Computed values

compound; space group; case; measured; functional; remark; result
CaSnC₂O₆; R3̄; +3% biaxial (0001) strain at constant perpendicular cell length; -; MGGAC; doubtful; CBM effective mass 1.30 m_0
potassium sodium uranium chloride (KNaUCl₆); Cm; -; KNaUCl6 (phase not stated): formation enthalpy -452 kcal/mol, or -2.178 eV/atom (298 K); r²SCAN; doubtful: it includes the strain energy of another functional's geometry; ΔHf -2.2 eV per atom
Ru-Rh-Ni compound Ru₄RhNi; P3m1; P = 7.5 GPa; -; BEEF-vdW; -; density of electronic states g(E) within roughly 0.2 eV on either side of the Fermi level 1.081 states/eV per atom
Ta-Ru compound Ta₅Ru; Cmmm; -; -; r²SCAN; -; cell volume per atom 17 Å³ per atom
magnesium bismuth oxide (MgBi₂O₄); C2/m; P = 6 GPa; -; LAK; -; CBM effective mass 0.70 m_0
iron monoaluminide (FeAl); Pnma; -; FeAl (Pm-3m): band gap 0 eV (metallic, no gap); PBEsol+SOC; -; calculated band gap 0.0 eV
LuTiNO₂; Imma; -; -; TASK; -; calculated minimum direct band gap 1.015 eV
gold silver antimonide (Au₂AgSb); P4/mmm; -; -; r²SCAN; -; ΔHf 0.1 eV per atom
Rh-Ni-Au-Zn compound Rh₄NiAuZn₆; I4/mmm; -; -; SG4; -; calculated band gap 0.0 eV
Ti₂CrIr₂CuGa₂; P4̄m2; P4̄m2 configuration, 67% heteroatomic pairs; -; BEEF-vdW; doubtful: it includes the strain energy of another functional's geometry; energy difference ΔE with respect to the P4̄m2 arrangement having 100% dissimilar-atom pairs 63.01 meV per atom
Rh-Co-Ni compound RhCo₂Ni; Pmm2; -0.75% equibiaxial strain in (001); -; LDA; -; "density of electronic states g(E) within roughly 0.2 eV on either side of the Fermi level 1.135 states/eV per atom; average band velocity magnitude at EF 2.626 10⁵ m/s; near-EF spin polarization -25.30 %; maximum local spin moment 1.591 μB"
C₁₈H₁₀F₂N₂; P2₁/c; -; -; PBEsol+D3(BJ); doubtful; CBM effective mass 3.04 m_0